DFT results

1. chalcopyrite ZnGeAs2 (space group I-42d), on the r2SCAN structure: evGW0 computed lowest direct bandgap 1.11 eV; vs expt.: band gap 1.16 eV (thermal gap, extrapolated to 0 K, conductivity)
2. Bi$_{3}$TeO$_{9}$B (space group P6$_{3}$, no. 173): HSE06 computed lowest direct bandgap 4.24 eV
3. LaOBr (space group P4/nmm, no. 129): B3LYP (remark: it relaxed far from the starting structure) computed lowest direct bandgap 6.07 eV; vs expt.: optical gap 5.35 eV (powder, diffuse reflectance edge)
4. 1T-SnSe$_{2}$ (space group P$\bar{3}$m1, no. 164): r2SCAN computed lowest direct bandgap 1.43 eV; vs expt.: smallest direct gap 1.62 eV (CdI2 type, single crystal, 300 K, forbidden direct transitions, optical absorption edge)
5. orthorhombic CrAg$_{2}$O$_{4}$, r²SCAN-relaxed geometry: G0W0@r²SCAN, plus r²SCAN's shift by spin-orbit coupling computed lowest direct bandgap 2.35 eV
6. xenotime HoPO$_{4}$: MS2 (remark: 4f levels left out) computed lowest direct bandgap 6.62 eV
7. La$_{2}$MgTiO$_{6}$ (lanthanum magnesium titanium oxide) (space group P2$_{1}$/c, no. 14): r²SCANh computed lowest direct bandgap 4.64 eV
8. Na2SrGeS4 (space group R3c), on the r2SCAN structure: HSE06 with spin-orbit coupling computed lowest direct bandgap 3.82 eV; vs expt.: band gap 3.8 eV (powder, optical absorption edge)
9. pyrochlore Ta$_{2}$Sn$_{2}$O$_{7}$, r²SCAN-relaxed geometry: DD-r²SCANH with spin-orbit coupling computed lowest direct bandgap 2.46 eV
10. NaScSe$_{2}$O$_{6}$ (space group Pnma, no. 62), r²SCAN-relaxed geometry: r²SCANh computed lowest direct bandgap 5.23 eV; vs expt.: optical gap 5.5 eV (298 K, UV-vis diffuse reflectance)
11. perovskite MnGdO$_{3}$: HSE06+D3 computed lowest direct bandgap 2.03 eV
12. Tl$_{3}$AsSe$_{3}$ (space group R3m, no. 160): rev-vdW-DF2 computed lowest direct bandgap 0.53 eV; vs expt.: band gap 1.3 eV
13. BiCsGeS$_{4}$ (space group P2$_{1}$/c, no. 14), structure relaxed with r2SCAN+rVV10: HLE17 computed lowest direct bandgap 2.41 eV
14. rutile-type MnF$_{2}$, DFT+U geometry obtained with the r2SCAN functional: LAK computed lowest direct bandgap 2.96 eV; vs expt.: band gap 9.0 eV (rutile)
15. defect chalcopyrite Ga$_{2}$HgSe$_{4}$: r²SCAN0 computed lowest direct bandgap 2.79 eV; vs expt.: smallest direct gap 1.95 eV (thiogallate, 300 K, optical)
16. hexagonal GaInO$_{3}$ (space group P6$_{3}$/mmc, no. 194), r²SCAN-relaxed geometry: LC-ωPBE computed lowest direct bandgap 8.97 eV; vs expt.: GaInO3 (β-Ga2O3 type, C2/m): band gap 3.3 eV (approximate)